At the r²SCAN level, intermetallic Zr<sub>3</sub>IrPt<sub>2</sub>Al<sub>3</sub> (P-62m) shows a mean Bader basin volume (Zr) of 13.9 Å³, a mean Bader basin volume (Ir) of 34.3 Å³, a mean Bader basin volume (Pt) of 30.2 Å³ and a mean Bader basin volume (Al) of 7.4 Å³.
At the r2SCAN+U shifted to the HSE06 gap level, KPb<sub>2</sub>MoF<sub>8</sub> (potassium lead molybdenum fluoride) (P2/m) shows a refractive index at long wavelengths of 1.73, an electronic permittivity of 2.99, a refractive index at 589 nm of 1.76, a birefringence at long wavelengths of 0.041, a birefringence at 589 nm of 0.042 and a Abbe number of 30.
According to r2SCAN+U, Ni<sub>6</sub>OF<sub>11</sub> (P1) has a shear modulus of 42.9 GPa, a Young's modulus of 115 GPa, a Poisson ratio of 0.34, a density of 4.81 g/cm³, a hydrostatic bulk modulus of 122 GPa and a universal anisotropy index of 3.0.
According to r²SCAN, LaRu<sub>2</sub>GeAs (I4mm) has a mean interband ε2 from 800 to 2500 nm of 17.
According to r2SCAN+rVV10, AgSb2TeS3 (R-3m) has a states at the Fermi level per eV per atom of its element (Ag 4d) of 0.11, a states at the Fermi level per eV per atom of its element (Sb 5s) of 0.22, a states at the Fermi level per eV per atom of its element (Sb 5p) of 0.030, a states at the Fermi level per eV per atom of its element (Te 5s) of 0.005, a states at the Fermi level per eV per atom of its element (Te 5p) of 0.80 and a states at the Fermi level per eV per atom of its element (S 3p) of 0.30.
At the HSE06 level, Zr<sub>2</sub>SeS<sub>2</sub> (Immm) shows a calculated band gap of 0.00 eV.
According to r2SCAN+rVV10, Sm2USe5 (Pnma) has a largest spin moment within a sphere without 4f moments of 1.94 μB, a mean spin splitting in the top 1 eV of filled states of 0.009 eV, a mean spin splitting in the bottom 1 eV of empty states of 0.007 eV and a best other order less best altermagnet of 0.3 meV per magnetic atom.
At the r2SCAN+U shifted to the HSE06 gap level, Li<sub>5</sub>Mn<sub>3</sub>Fe<sub>2</sub>O<sub>10</sub> (lithium manganese iron oxide) (P-1) shows a refractive index at 589 nm (at 24° from a) of 2.23, a refractive index at 589 nm (nearly perpendicular to the ab plane) of 2.26 and a refractive index at 589 nm (at 34° from b) of 2.44.
At the HSE06 level, YZnAsO (P4/nmm) shows a calculated least direct gap of 1.81 eV and a calculated band gap with spin-orbit coupling of 1.72 eV. When YZnAsO (P4/nmm) is measured, the band gap is 1.9 eV (optical).
According to r²SCAN, intermetallic Fe<sub>3</sub>Co<sub>3</sub>Ni<sub>2</sub> (Immm) has a wavelength (dip in reflectance) of 510 nm and a reflectance (dip in reflectance) of 53 %.
According to r²SCAN, MgTiPd14 (P4/mmm) has a mean Bader charge (Mg) of 1.62 e, a mean Bader charge (Ti) of 1.62 e and a mean Bader charge (Pd) of -0.23 e.
At the r2SCAN+rVV10 level, RbMnAs (P4/nmm) shows a largest spin moment within a sphere of 4.09 μB. In experiments on it, the ordered moment is 4.05 μB (for Mn, at 10.6 K, by neutron diffraction).
At the r2SCAN+rVV10 level, Bi (I4/mmm) shows a field gradient Vzz (Bi) of -23.5 ×10²¹ V/m², a field gradient's asymmetry (Bi) of 0.00, a quadrupole coupling size (Bi) of 240 MHz and a highest NQR line (Bi) of 40.0 MHz. Experiment gives Bi (R-3m) a quadrupole coupling of 48.8 MHz (for Bi, for ²⁰⁹Bi, at 300 K, by nuclear quadrupole resonance, on a polycrystal).
According to r2SCAN+rVV10, C<sub>10</sub>H<sub>2</sub>I<sub>2</sub>O<sub>2</sub>S<sub>2</sub> (P2<sub>1</sub>/c) has a field gradient Vzz (H) of 2.73 ×10²¹ V/m², a field gradient's asymmetry (H) of 0.05, a quadrupole coupling size (H) of 0.189 MHz, a highest NQR line (H) of 0.144 MHz, a field gradient Vzz (O) of -17.6 ×10²¹ V/m² and a field gradient's asymmetry (O) of 0.19.
According to r²SCAN, CaAg<sub>2</sub>PuS<sub>4</sub> (calcium silver plutonium sulfide) (I-4m2) has a formation energy of -1.32 eV per atom.
According to r²SCAN, intermetallic Ca<sub>3</sub>GaSn<sub>3</sub> (C2/m) (remark: metallic, and in good metals electrons carry most of the heat) has a bulk over shear modulus of 2.22, a longitudinal sound speed of 3.87 km/s, a transverse sound speed of 2.06 km/s, a mean sound speed of 2.30 km/s, a Debye temperature of 225 K and a minimum lattice thermal conductivity of 0.48 W/(m K).
At the r²SCAN level, Hf<sub>3</sub>AlB<sub>8</sub> (hafnium aluminum boride) (P6/mmm) shows a states at Fermi level with spin-orbit coupling of 0.13 per eV per atom and a cohesive energy with spin-orbit coupling of 6.70 eV/atom.
At the r²SCAN level, intermetallic Sr<sub>2</sub>Cu<sub>2</sub>In<sub>3</sub> (C2/m) shows a mean Bader charge (Sr) of 1.30 e, a mean Bader charge (Cu) of -0.62 e and a mean Bader charge (In) of -0.45 e.
At the r2SCAN+rVV10 level, LaO (lanthanum oxide) (Fddd) shows a nearest neighbours (La–O) of 2.38 Å.
According to r²SCAN, MoFeB<sub>2</sub> (molybdenum iron boride) (Amm2) has a resistivity times mean free path along worst axis of 12.8 ×10⁻¹⁶ Ω m² and a spin polarisation of current of -24 %.
According to r²SCAN, Sr3(PO4)2 (Cmce) has an energy above hull of 55 meV/atom, a cohesive energy of 5.79 eV/atom and a density of 3.89 g/cm³. In experiments on Sr3(PO4)2 (trigonal, R-3m), the density is 4.53 g/cm³.
At the r²SCAN level, SrZn<sub>6</sub>Si<sub>2</sub> (strontium zinc silicide) (P4/mmm) shows a calculated band gap of 0.00 eV.
At the r2SCAN+rVV10 level, Eu<sub>2</sub>SI<sub>2</sub> (R-3m) shows a field gradient Vzz (Eu) of 0.33 ×10²¹ V/m², a field gradient's asymmetry (Eu) of 0.00, a quadrupole coupling size (Eu) of 7.27 MHz, a highest NQR line (Eu) of 2.18 MHz, a field gradient Vzz (S) of -1.16 ×10²¹ V/m² and a field gradient's asymmetry (S) of 0.00.
At the r²SCAN level, Pd2Pt12B5 (C2/m) shows a plasma frequency of 3.66 eV, a rms Fermi velocity of 3.77 ×10⁵ m/s, a resistivity times mean free path of 15.4 ×10⁻¹⁶ Ω m², a lowest plasma frequency of 2.59 eV, a highest plasma frequency of 4.69 eV and a resistivity times mean free path along best axis of 10.3 ×10⁻¹⁶ Ω m².
According to r²SCAN, Pd2AuBi2 (C2/m) has an electrons per atom (filled shells, Bi 6p) of 3.1 and a band centre from the Fermi level (filled shells, Bi 6p) of -3.50 eV.
At the r²SCAN level, Sc<sub>2</sub>BiO (scandium bismuth oxide) (P4/nmm) shows a mean Bader basin volume (Sc) of 11.3 Å³, a mean Bader basin volume (Bi) of 39.9 Å³ and a mean Bader basin volume (O) of 12.4 Å³.
According to r²SCAN, FeIr5 (P4/mmm) has a sizes of spin moments (with spin-orbit coupling, Fe) of 3.01 μB.
According to r²SCAN, intermetallic Ca<sub>4</sub>Ag<sub>3</sub>Zn (Pmm2) has a permittivity at 633 nm (ε1) of -10 and a permittivity at 633 nm (ε2) of 10.
According to r²SCAN, Sc<sub>6</sub>Zn<sub>23</sub>Ge (scandium zinc germanide) (Fm-3m) has a mean Bader basin volume (Sc) of 11.7 Å³, a mean Bader basin volume (Zn) of 16.1 Å³ and a mean Bader basin volume (Ge) of 27.0 Å³.
According to r²SCAN, Sc4Ga5Al (P4/m) has a quadrupole coupling size (Al) of 0.181 MHz and a highest NQR line (Al) of 0.054 MHz.
At the r²SCAN level, Ca6PdPt5 (Cmmm) shows an absorption of a small sphere in water (400 to 700 nm) of 30 μm²/μm³ and an absorption of a small sphere in water (700 to 1350 nm) of 3.2 μm²/μm³.
At the r²SCAN level, MgZrIrIn (F-43m) shows a volume of 17.9 Å³ per atom.